Computed values

RePdAs [P31m] by LAK -> density of states within about 0.2 eV of the Fermi level 0.779 states/eV per atom
MnFeNi$_{2}$ [#47], -3.6% biaxial strain in the (001) plane, other dimensions held by PBEsol -> mean distance to the nearest neighbour 2.387 Å, shortest distance from Mn to its first shell of neighbours 2.387 Å, longest distance from Mn to its first shell of neighbours 2.474 Å
TiGe2O6 [C222] by GLLB-SC -> computed band gap 6.81 eV
Ag by PBE -> volume 17.8 Å³ per atom [expt.: volume = 17.06 Å³/atom (diffraction)]
Re$_{2}$VS$_{4}$Se$_{2}$, isolated sheet by PBEsol (remark: doubtful) -> work function 4.03 eV
alpha-Sn by WC (remark: without LO-TO splitting) -> highest zone-center phonon frequency 185 cm⁻¹ [expt.: Sn (alpha (diamond cubic), Fd-3m): highest zone-centre phonon = 196.7 cm⁻¹ (film, 300 K, Raman mapping)]
Sc$_{2}$In$_{2}$AlN$_{5}$ [#44] by PBE -> lattice constant a 3.179 Å, lattice constant b 4.587 Å, lattice constant c 15.92 Å, density 5.962 g/cm³, mean distance to the nearest neighbour 2.201 Å, shortest distance from In to its first shell of neighbours 2.263 Å
HfCo$_{6}$Ge$_{4}$Si$_{2}$ [#187], +1% biaxial strain in the (11-20) plane by MACE-MPA-0 (machine-learned potential) -> volume 13.1 Å³ per atom
zabuyelite (Li$_{2}$CO$_{3}$) [#15], +1.6% biaxial strain in the (001) plane by PBEsol -> lattice constant a 8.488 Å, lattice constant b 5.070 Å, lattice constant c 6.092 Å, density 2.099 g/cm³, mean distance to the nearest neighbour 1.500 Å, shortest distance from O to its first shell of neighbours 1.284 Å [expt.: Li2CO3 (C2/c): a = 8.361, b = 4.977, c = 6.196 Å (298 K, neutron powder diffraction, on the paper's own axes); unstrained Li2CO3 (monoclinic, C2/c): density = 2.111 g/cm³]
ScCdInO$_{4}$ [#160], -3% biaxial strain in the (11-20) plane by PET-OMAD-S (machine-learned potential) -> energy relative to the unstrained cell 12.22 meV/atom, mean in-plane stress, positive in tension -4.652 GPa
LiNbO3 [C2/m] by HSE06@PBE -> computed smallest direct gap 5.734 eV [expt.: LiNbO3 (R3c): smallest direct gap = 3.8 eV (single crystal, optical absorption)]
ZrTiSi2 [Pmc21], -2% uniaxial strain along [100] by LDA -> volume 15.6 Å³ per atom
Hf2SSeTe2 [P3m1] by LDA -> density of states within about 0.2 eV of the Fermi level 0.216 states/eV per atom
TiCr$_{2}$NbO$_{8}$ [#65] by r2SCAN -> net magnetic moment 0.42 μB per atom
BaAl$_{2}$HfO$_{6}$ [#123] by PBE -> elastic constant C13 104.0 GPa, elastic constant C33 316.7 GPa, elastic constant C44 134.1 GPa, Poisson's ratio (Hill average) 0.239, longitudinal speed of sound in a polycrystal 6.894 km/s, transverse speed of sound in a polycrystal 4.037 km/s
W$_{5}$Ge$_{3}$ [#193] by PBEsol -> elastic constant C33 419.2 GPa, elastic constant C44 69.32 GPa, Poisson's ratio (Hill average) 0.347, longitudinal speed of sound in a polycrystal 4.855 km/s, transverse speed of sound in a polycrystal 2.350 km/s, elastic Debye temperature 318.1 K
GeSb$_{2}$STe$_{3}$, isolated sheet, +3% uniaxial strain in its plane, at right angles to a shortest lattice vector by r2SCAN (remark: doubtful) -> ionization potential 5.16 eV
Ge$_{7}$S$_{2}$Se$_{5}$ [#166] by PBE -> formation energy -0.21 eV per atom
WMoS$_{4}$ [#187], +1.5% uniaxial strain along [0001] by rev-vdW-DF2 -> lowest optical phonon at the zone centre (negative if imaginary) 25.65 cm⁻¹
Cs4TlVP4 [I222] by LDA -> computed band gap 0.16 eV
CoNi3 [P4/mmm] by PBEsol -> volume 10.5 Å³ per atom
MgVPBr [#123] by PBE (remark: doubtful) -> density of states within about 0.4 eV of the Fermi level 0.670 states/eV per atom
CdZn$_{3}$O$_{4}$ [#8] by PBE -> volume 13.5 Å³ per atom
Ga$_{3}$B$_{2}$NP$_{4}$ [#160] by r2SCAN -> volume 15.0 Å³ per atom